Simulation summary

Within DFT-r2SCAN, AlFe2B2(100) (No. 65) (4.3 Å thin film) is found to have a magnetization M of 0.77 μB per atom.
NbHf5C6 (No. 164) was studied in optB88-vdW, where its near-Fermi-level density of states (DOS, window half-width ≈ 0.4 eV) equals 0.202 states/eV per atom.
Within PBE+SOC, indium(I) iodide(010) (No. 63) (12.5 Å thin film) is found to have a theoretical bandgap energy of 1.68 eV.
Within SevenNet-0 (machine-learned potential), Hf2CSi (No. 44) is found to have a bulk modulus B of 149 GPa.
Within WC, VTiO4 (No. 63) is found to have a near-Fermi-level density of states (DOS, window half-width ≈ 0.4 eV) of 0.457 states/eV per atom, a spin polarisation of the electronic states near the Fermi level of 48.72 % and a largest on-site spin moment of 0.412 Bohr magnetons.
Within DFT-r2SCAN, strontium hydride bromide(100) (No. 129) (8.4 Å thin film) is found to have an electron affinity of 1.19 eV.
Within DFT-PBE, TiZrN2 (No. 166) is found to have a cell length a of 3.140 Å and a unit-cell parameter c of 15.30 Å.
Within DFT-r2SCAN, Fe substituting for Ir in ThIr3B2 (P6/mmm) (1 in 18) is found to have a near-Fermi-level density of states (DOS, window half-width ≈ 0.4 eV) of 0.393 states/eV per atom.
Within DFT-PBE, Ni_Co in Al2CoRh (No. 123) (x_Ni = 12.5%) is found to have a cell length a of 2.947 Å, a unit-cell parameter c of 5.818 Å, a ⟨d⟩ from the doped site to its 8 NNs of 2.514 Å and an atomic volume change ΔΩ/Ω0 of 0.288 %.
PtCs2Cl3I3(11-20) (No. 160) (4.0 Å thin film) was studied in DFT-PBEsol, where its theoretical smallest direct gap equals 1.472 eV.
Ga2InSc2Y2N7 (No. 44) was studied in DFT-PBEsol, where its directional harmonic mean hole mass ⟨1/mh*⟩⁻¹ equals 0.450 m₀ and its max. Γ phonon freq. (computed cell) equals 642.8 cm⁻¹.
Al2Ga2InSb5(11-20) (No. 160) (6.6 Å thin film) was studied in r2SCAN0+D4 (remark: doubtful: the step to a band edge, which was taken from another method's bands, may not hold here), where its theoretical bandgap energy equals 1.17 eV.
Within HSE06@PBE, a (110) thin film of indium antimonide (roughly 12 Å in thickness, outermost Sb sites occupied by P) is found to have a theoretical bandgap energy of 0.55 eV.
Within DFT-PBEsol, the (001) surface of rock-salt HfC (Fm-3m) (20.9 Å film) is found to have a near-Fermi-level density of states (DOS, window half-width ≈ 0.2 eV) of 0.117 states/eV per atom.
A neutral Mo vacancy (site 2 of 2) in MoN (P63/mmc) (32-atom cell, Mo-rich) was studied in DFT-PBE, where its E_f equals -0.08 eV.
Sb_Pb in laurionite (HPbOCl) (1 of 8 replaced) was studied in HSE06@PBE, where its theoretical largest energy gap near the Fermi level equals 2.429 eV, its theoretical highest occupied to lowest unoccupied eigenvalue gap equals 1.454 eV, its total magnetic moment per cell equals 1 Bohr magnetons and its largest on-site spin moment equals 0.305 Bohr magnetons.
Within SevenNet-l3i5+D3(BJ) (machine-learned potential), V_S× (next to 3 In) in rhombohedral zinc indium sulfide (No. 160) (28-atom simulation cell, with respect to the elemental phases) is found to have an E_f of 1.39 eV.
Within optB88-vdW, Zr3CN2(10-10) (No. 164) (5.6 Å thin film) is found to have a near-Fermi-level density of states (DOS, window half-width ≈ 0.2 eV) of 0.523 states/eV per atom.
Within DFT-PBE, AlGa2P3(11-20) (No. 156) (7.8 Å thin film) is found to have a surface energy γ of 0.78 J/m^2.
Within DFT-PBEsol, Pd2LaSb2(100) (No. 129) (9.3 Å thin film) is found to have a surface energy γ of 0.90 J/m^2.
Within DFT-PBEsol, titanium nitride(001) (10.5 Å thin film) is found to have an avg. NN distance rNN of 2.060 Å, a film thickness t from the outermost nuclear positions of 8.537 Å and a minimum nearest-neighbour distance of 1.993 Å.
Within vdW-DF-C09, VMo3S8 (No. 25) is found to have a near-Fermi-level density of states (DOS, window half-width ≈ 0.4 eV) of 0.241 states/eV per atom.
Within r2SCAN+D3(BJ)+SOC, Sb_Sn in Ti2CSn MAX phase (No. 194) (ε_biaxial = +1.6%, strain plane (0001) in the ordered-cell basis, doping level 1/8) (remark: doubtful: it includes the strain energy of another functional's geometry) is found to have a substitution energy E_sub of 0.04 eV.
Within HSEsol, Ga2AlIn3P2As4 (No. 21) (remark: doubtful: it includes the strain energy of another functional's geometry) is found to have a ΔE_mix vs. P2 In3Ga3P2As4 and P2 In3Al3P2As4 of 2.615 meV atom⁻¹.
Within PBE+D3(BJ), Pt3TeSe5 (No. 146) is found to have a mass per unit volume of 9.947 g/cm³, an avg. NN distance rNN of 2.546 Å, a cell length a of 6.617 Å, a unit-cell parameter c of 14.63 Å, an average distance d_avg from Se to the 3 nearest atoms of 2.540 Å and an average distance d_avg from Te to the 3 nearest atoms of 2.644 Å.
Within HSE03, a sheet of As2Se3 (C2/m) (2 layers) is found to have a theoretical smallest direct gap of 1.117 eV. When bulk As2Se3 (phase not stated) is measured, the smallest direct gap is 2.2 eV (single crystal, optical absorption and photoconduction).
An atomically thin sheet of TiMgSnTe4 (No. 160) (layer number N = 1) was studied in rev-vdW-DF2 (remark: doubtful), where its work function equals 5.08 eV.
Within DFT-PBEsol, v_N× (next to 3 Nb and 3 Ta) in VNbTaN3 (No. 156) (24-atom simulation cell, with respect to the elemental phases) is found to have an E_f of 4.75 eV.
Within SevenNet-0 (machine-learned potential), FeB-type NiY is found to have a V/N of 20.2 Å³ per atom. Experiment gives it a volume of 20.34 Å³/atom (diffraction).
SnSi7Ge8 (No. 1) was studied in DFT-PBE, where its cell length a equals 4.012 Å, its b-axis length equals 6.940 Å and its unit-cell parameter c equals 13.90 Å.
germanium dioxide(001) (No. 141) (11.4 Å thin film) was studied in DFT-PBEsol, where its surface energy γ equals 1.89 J/m^2.
An atomically thin sheet of 3R-molybdenum diselenide (2-layer stack) was studied in PET-MAD-S 1.6+D3(BJ) (machine-learned potential), where its energy of cleavage equals 0.46 J/m^2.